Calculated properties

According to DFT-PBEsol, HfO3Sr (P4/mbm, #127) has a V/N of 13.5 Å³/atom. According to DFT-PBEsol, NbRh (Pmma, #51) has a V/N of 15.4 Å³/atom. Experimentally, it has a volume of 15.25 Å³/atom (diffraction). At the DFT (LDA) level, WMoTe4 (P-6m2) (+0.8% biaxial strain in the (0001) plane) shows a V/N of 24.1 Å³/atom. At the DFT-r2SCAN level, C15 Al2Sc (+3% biaxial strain in the (001) plane) shows a V/N of 18.9 Å³/atom. According to PET-OMat-S (machine-learned potential), L12 Al3Y (Pm-3m, #221) has a V/N of 19.4 Å³/atom. According to MACE-MPA-0 (machine-learned potential), In3Mg (Pm-3m, #221) has a V/N of 25.1 Å³/atom. At the DFT-r2SCAN level, Al2Cl6CsRb (F-43m, #216) shows a V/N of 28.4 Å³/atom. According to DFT-r2SCAN, ordered Cd3P0.5As1.5 (R-3m, #166) has a V/N of 25.4 Å³/atom. According to DFT-PBEsol, ordered In0.75Al0.25N (C2/m, #12) has a V/N of 11.6 Å³/atom. At the PBEsol+D3(BJ) level, Li3S4Sb (P-43m, #215) shows a V/N of 25.7 Å³/atom. At the GFN1-xTB (tight binding) level, In3GaAl2P6 (P3m1) shows a V/N of 24.0 Å³/atom. According to PBE+D4, KBiS2 (R-3m) has a V/N of 26.9 Å³/atom. In experiments on it, the volume is 27.18 Å³/atom (293 K, diffraction). At the PET-OMAD-S (machine-learned potential) level, BiInS2Te (Imm2, #44) (at 2 GPa) shows a V/N of 27.2 Å³/atom. According to DFT-PBEsol, Ti3NbSi8 (Cm) has a V/N of 14.1 Å³/atom. At the DFT-PBEsol level, GeSc2SeTe3 (Imm2, #44) (-2.25% biaxial strain in the (100) plane) shows a V/N of 25.7 Å³/atom. According to PET-OMat-S (machine-learned potential), PtNi2GaAl2 (Cmmm) has a V/N of 13.2 Å³/atom.